Simulation summary

compound & symmetry & case & measured & functional & volume [Å³/atom] \\
\hline
AlGa$_{4}$As$_{4}$Sb & Imm2 & -3.6% uniaxial strain along [001] & - & PBE+D4 & 23.6 \\
Rh & P6$_{3}$/mmc & - & Rh (Fm-3m): volume 13.75 Å³/atom (diffraction) & r2SCAN & 13.7 \\
ScLiAg$_{2}$Cl$_{6}$ & Fm-3m & at 4.5 GPa & - & PBE & 21.3 \\
Ni$_{2}$Hf$_{3}$Si$_{3}$ & Cmcm & +1% biaxial strain in the (001) plane & unstrained Ni2Hf3Si3 (Cmcm): volume 15.35 Å³/atom (diffraction) & LDA & 14.8 \\
Cu$_{2}$SSe & P-6m2 & at 3 GPa & - & SevenNet-0 (machine-learned potential) & 18.1 \\
BaGeF6 & R-3m & +1.6% biaxial strain in the (0001) plane & unstrained BaGeF6 (R-3m): volume 13.63 Å³/atom (diffraction) & PBE & 15.0 \\
LaSbIn$_{2}$O$_{6}$ & P-3m1 & - & - & PET-OMAD-S (machine-learned potential) & 15.3 \\
MgPbS$_{2}$ & R-3m & - & - & MACE-MPA-0 (machine-learned potential) & 22.4 \\